First-principles data

[r2SCAN] In3GaAl2As6 (Pm): m_e* = 0.06 m₀
[PBEsol] ordered Cd0.5Zn0.5Se0.75S0.25 (Fmm2): m_e* = 0.08 m₀
[r2SCAN] ordered In0.8Al0.2P0.8As0.2 (Cm): m_e* = 0.09 m₀
[PBE] orthorhombic GeS (Pnma) (remark: doubtful): m_e* = 0.31 m₀
[rev-vdW-DF2] MgPbO2 (P4mm), free-standing 2D crystal, layer count 1: m_e* = 0.46 m₀
[PBE] CdGeBr4Cl2, free-standing 2D crystal: m_e* = 1.88 m₀
[PBE+D3(BJ)] BiAsSe2Te (R3m), free-standing 2D crystal, layer count 1: m_e* = 0.10 m₀
[r2SCAN] Ba3SrTaNbO9 (P3m1): m_e* = 0.94 m₀
[PBE] MgCdHgZnTe4 (C2): m_e* = 0.07 m₀
[r²SCAN+rVV10] SnGe2SSe2 (P3m1) (remark: doubtful: the gap is so narrow that the bands may be inverted): m_e* = 0.10 m₀
[LDA] tetragonal SrTiO3 (I4/mcm): m_e* = 0.58 m₀ [experiment: electron mass 1.5 m_e (single crystal, quantum oscillations)]
[r²SCAN+D3(BJ)] gamma-GaSe (R3m), free-standing 2D crystal, thickness of 3 layers: m_e* = 0.15 m₀
[r²SCAN+rVV10] ordered W0.5Mo0.5O3 (Pmn21), free-standing 2D crystal, thickness of 2 layers: m_e* = 0.52 m₀
[PBE+D3(BJ)] ordered InSe0.5S0.5 (P-3m1): m_e* = 0.10 m₀
[optB88-vdW] ordered SnS1.4Se0.6 (Cm), free-standing 2D crystal, layer count 1 (remark: doubtful): m_e* = 0.35 m₀
[PBEsol+D3(BJ)] In2TeSe (R3m), sheet, 1 layer: m_e* = 0.17 m₀